Within r²SCAN+U, Ba2V3O9 [P21] is found to have a maximum phonon wavenumber of 969 cm^-1, a highest LO phonon frequency at Γ of 963 cm^-1, a ⟨ω_ph⟩ of 367 cm^-1, a Debye characteristic temperature from the first moment of the phonon spectrum of 704 K, a widest gap in the phonon density of states of 180 cm^-1 and a ZPE of 68.2 meV per atom.
Within r²SCAN+rVV10, EuMg2Bi2 [P-3m1] (at 300 K) is found to have an upper cut-off frequency enclosing 50% of the integrated spectral thermal conductivity κ(ω) for 100 nm grains of 55 cm^-1 and an upper cut-off frequency enclosing 90% of the integrated spectral thermal conductivity κ(ω) for 100 nm grains of 78 cm^-1.
As2Se5 [Fdd2] was studied in r²SCAN+rVV10, where its volume per atom equals 30.6 Å^3/atom.
chalcopyrite GaAlAs2 [I-42d] was studied in r²SCAN (remark: signs depend on the cell's orientation), where its piezo coefficient d14 equals -2.5 pC/N and its piezo coefficient d36 equals -2.6 pC/N.
Within r²SCAN+rVV10, CsFe2Se3 [Cmcm] (at 300 K) is found to have a κ_ph of 1.3 W/(m·K), a monoisotopic lattice thermal conductivity of 1.4 W/(m·K), a lattice thermal conductivity of a polycrystal with 100 nm grains of 1.1 W/(m·K), a lattice component of thermal diffusivity of 0.94 mm²/s, a C_V of 1.43 MJ/(m³ K) and an anharmonic phonon linewidth as a percentage of phonon frequency (weighted by heat capacity) of 1.7.
Within r²SCAN, ScCoSi [Pnma] is found to have a maximum phonon wavenumber of 427 cm^-1, a ⟨ω_ph⟩ of 251 cm^-1, a Debye characteristic temperature from the first moment of the phonon spectrum of 481 K, a widest gap in the phonon density of states of 29 cm^-1, a ZPE of 46.6 meV per atom and a heat capacity per unit mass at constant volume and 298 K of 0.498 J/(g K).
Within r²SCAN+U and HSE06, Ba4FeTi2O10 [Cmce] is found to have a strongest infrared line wavenumber of 277 cm^-1, an integrated intensity of the strongest infrared absorption band of 3007 km/mol, a sum of infrared (IR) band intensities of 17742 km/mol and a max. polar LO freq. of 803 cm^-1.
Within r²SCAN, Ag2MgSiSe4 [I-42m] is found to have a powder SHG coefficient of 8.30 pm/V, a max. d_SHG (all polarizations parallel) of 11.3 pm/V and a Miller's delta of 0.057 pm/V.
Within HSE06 + spin-orbit coupling, 3R-WSe2 [R3m] is found to have a thermopower S (undoped, a direction, 900 K) of -4 μV/K and an intrinsic Seebeck coefficient along the c axis at 900 K of -441 μV/K.
Within PBEsol + spin-orbit coupling, Sc2MgIr4In [P4/mmm] is found to have an ω_p of 4.5 eV, a root-mean-square Fermi velocity of 0.63 ×10⁶ m/s, an electron–phonon coupling-weighted log-average phonon energy ħω_log of 15 meV, a root-mean-square phonon energy ħω_2 weighted by electron–phonon coupling of 20 meV, a product λ⟨ω²⟩ of electron-phonon coupling strength and mean-square phonon energy of 56 meV² and a phonon energy at which the cumulative electron-phonon coupling λ(ω) reaches half its total of 14 meV.
Lu2NiMnO6 [P21/c] was studied in r²SCAN+U, where its rms displacement of Lu along the a axis at 298 K equals 0.065 Å, its u_rms(Lu) along b at 298 K equals 0.058 Å, its r.m.s. amplitude of thermal vibration of Lu along the c-axis at T = 298 K equals 0.068 Å, its rms displacement of Ni along the a axis at 298 K equals 0.061 Å, its u_rms(Ni) along b at 298 K equals 0.060 Å and its r.m.s. amplitude of thermal vibration of Ni along the c-axis at T = 298 K equals 0.059 Å.
In experiments on CsYZnSe3 (Cmcm), the band gap is 2.41 eV ((010) face, optical). Within r²SCAN+rVV10, CsYZnSe3 [Cmcm] is found to have a theoretical band gap E_g of 2.55 eV.
Within r²SCAN+U, CaCrF4 [I4/mcm] is found to have a r.m.s. amplitude of thermal vibration of Ca along the c-axis at T = 298 K of 0.084 Å, a r.m.s. amplitude of thermal vibration of Ca transverse to the c-axis at T = 298 K of 0.082 Å, a r.m.s. amplitude of thermal vibration of Cr along the c-axis at T = 298 K of 0.076 Å, a r.m.s. amplitude of thermal vibration of Cr transverse to the c-axis at T = 298 K of 0.093 Å, a r.m.s. amplitude of thermal vibration of F along the c-axis at T = 298 K of 0.109 Å and a r.m.s. amplitude of thermal vibration of F transverse to the c-axis at T = 298 K of 0.106 Å.
Within r²SCAN, BiGeSbO6 [P312] is found to have a Bi phonon band center of 91 cm^-1, a Ge phonon band center of 276 cm^-1, a Sb phonon band center of 242 cm^-1 and an O phonon band center of 457 cm^-1.
Within r²SCAN, Zn3Te2Se [Cc] is found to have a powder SHG coefficient of 34.9 pm/V, a max. d_SHG (all polarizations parallel) of 48.2 pm/V and a Miller's delta of 0.131 pm/V.
Cu2HgSiSe3S [Cm] was studied in r²SCAN, where its elastic constant C11 equals 109 GPa, its elastic constant C12 equals 37.3 GPa, its elastic constant C13 equals 58.4 GPa, its elastic constant C22 equals 121 GPa, its elastic constant C23 equals 57.8 GPa and its elastic constant C33 equals 86.2 GPa.